Calculated properties

Ca2MgSe3 (space group P-3m1)
functional: PET-OMAD-S (machine-learned potential)
mean atomic volume: 23.5 Å³ per atom

VAu (space group P4/nmm)
functional: N12
remark: doubtful
mean atomic volume: 15.3 Å³ per atom

As2OSe2 (space group C2/m)
functional: r2SCAN+D3(BJ)
CBM effective mass: 0.40 mₑ

CsZnTlCl4 (space group I4mm)
functional: r²SCAN
lowest q = 0 optical phonon frequency ν_opt (minus sign if imaginary): 21.45 cm-1

YSF (space group Pnma)
functional: HSE
calculated E_gap: 3.89 eV

Li2RhSb (space group F-43m)
functional: WC
elastic stiffness c44: 63.56 GPa
Poisson's ratio (Voigt–Reuss–Hill average): 0.323
longitudinal wave velocity of the polycrystalline aggregate: 4.560 km/s
polycrystalline transverse sound velocity: 2.333 km/s
θ_D^el: 315.0 K

BaMgZnGa2 (space group I-4m2), -1% strain applied along the [110] axis
functional: DFT-LDA
electronic DOS in a window of about ±0.2 eV centered on the Fermi energy: 0.467 states/eV per atom

AgCdAsS4 (space group I-4)
functional: BEEF-vdW
mean atomic volume: 24.4 Å³ per atom

Ga4C3 (space group R-3m), +1.6% biaxial strain in the (0001) plane, other dimensions held
functional: r²SCAN
calculated E_gap: 0.55 eV

Sc2TiInN (space group P4/mmm)
functional: PBEsol+DMFT
maximum long-time d-shell magnetic moment in the paramagnetic phase: 0.422 μ_B
maximum short-time (τ = 0) d-shell moment: 1.633 μ_B
quasi-particle mass in units of the bare band mass: 1.310

La2PtSi3 (space group C2)
functional: OFR2
mean atomic volume: 21.4 Å³ per atom

Mg2NiAg (space group Fm-3m)
functional: DFT-LDA
mean atomic volume: 15.0 Å³ per atom

Ba3SiS4O (space group R3m)
functional: GGA-PBEsol
lowest q = 0 optical phonon frequency ν_opt (minus sign if imaginary): 28.05 cm-1
mean electronic dielectric constant ε_∞: 4.716
long-wavelength index of refraction (isotropic average): 2.172
Δn (n_e − n_o): -0.162

TaV3Ga2C2 (space group P3m1)
functional: HSE
calculated E_gap: 0.00 eV

ZnAlAsO (space group Pca2_1)
functional: r²SCAN
remark: without LO-TO splitting
highest optical phonon frequency at Γ: 641 cm-1

C2BiO3 (space group C2/m)
functional: MACE-MPA-0+D3(BJ) (machine-learned potential)
remark: without LO-TO splitting
highest optical phonon frequency at Γ: 1750 cm-1

HfSnS4 (space group P3m1), +4.5% strain applied along the [1-100] axis
functional: rVV10
mean atomic volume: 23.9 Å³ per atom

chalcopyrite CuInTe2
functional: PET-OMAD-S (machine-learned potential)
incompressibility: 48 GPa
measured: bulk modulus = 36 GPa (chalcopyrite)

AgHg2Ga (space group R3m)
functional: HSE
electronic DOS in a window of about ±0.2 eV centered on the Fermi energy: 0.282 states/eV per atom
mean Fermi speed: 9.542 10⁵ m/s

ThTeF2 (space group Pmmn)
functional: HSE
lowest q = 0 optical phonon frequency ν_opt (minus sign if imaginary): 63.62 cm-1

Ga2TeS2 (space group I4_1md)
functional: r²SCAN
density: 4.220 g/cc
average nearest-neighbor distance: 2.350 Å
lattice parameter a: 7.139 Å
lattice parameter c: 10.23 Å
mean separation ⟨d⟩ between sulfur and its 2 closest neighbors: 2.322 Å
mean separation ⟨d⟩ between tellurium and its 2 closest neighbors: 2.561 Å

Mo2PtCu (space group Pmm2)
functional: BEEF-vdW
electronic DOS in a window of about ±0.2 eV centered on the Fermi energy: 0.627 states/eV per atom
mean Fermi speed: 3.765 10⁵ m/s

SrMn2As2 (space group P-3m1)
functional: MS0
remark: not the ground state; doubtful: it relaxed to a cell whose proportions differ from the given one's by over 8%
electronic DOS in a window of about ±0.2 eV centered on the Fermi energy: 0.272 states/eV per atom
DOS spin polarization near E_F: -52.89 %
largest local magnetic moment (spin contribution): 4.401 μ_B
measured: SrMn2As2 (trigonal CaAl2Si2-type, P-3m1): ordered moment = 3.6 μB (for Mn, neutron diffraction)

CuScAl4O8 (space group R3m)
functional: GGA-PBEsol
remark: doubtful
static ε_r: 11.0

LiSb3O4Cl2 (space group Amm2), +3% biaxial strain in the (100) plane, other dimensions held
functional: PBE0
lowest q = 0 optical phonon frequency ν_opt (minus sign if imaginary): 39.74 cm-1

B2NP (space group Pmc2_1), -3.6% equibiaxial strain in (100)
functional: LDA (VWN)
calculated E_g (direct): 0.564 eV

Li2Ga2Se3Te (space group C2)
functional: r²SCAN
static ε_r: 8.5

B19 VPt, +4.5% strain applied along the [001] axis
functional: HSE
remark: without LO-TO splitting
highest optical phonon frequency at Γ: 236 cm-1

MgGa2SnN4 (space group I-42m)
functional: HSE
lowest q = 0 optical phonon frequency ν_opt (minus sign if imaginary): 181.3 cm-1

IrAgCu2 (space group P4/mmm), external pressure of 5 GPa
functional: DFT-LDA
electronic DOS in a window of about ±0.2 eV centered on the Fermi energy: 0.860 states/eV per atom
mean Fermi speed: 3.627 10⁵ m/s

Be2LiGaSe4 (space group I-42m)
functional: M06-2X
calculated E_gap: 5.82 eV

Kr (space group Pm-3n)
functional: HSE06+D3
remark: without LO-TO splitting
highest optical phonon frequency at Γ: 53 cm-1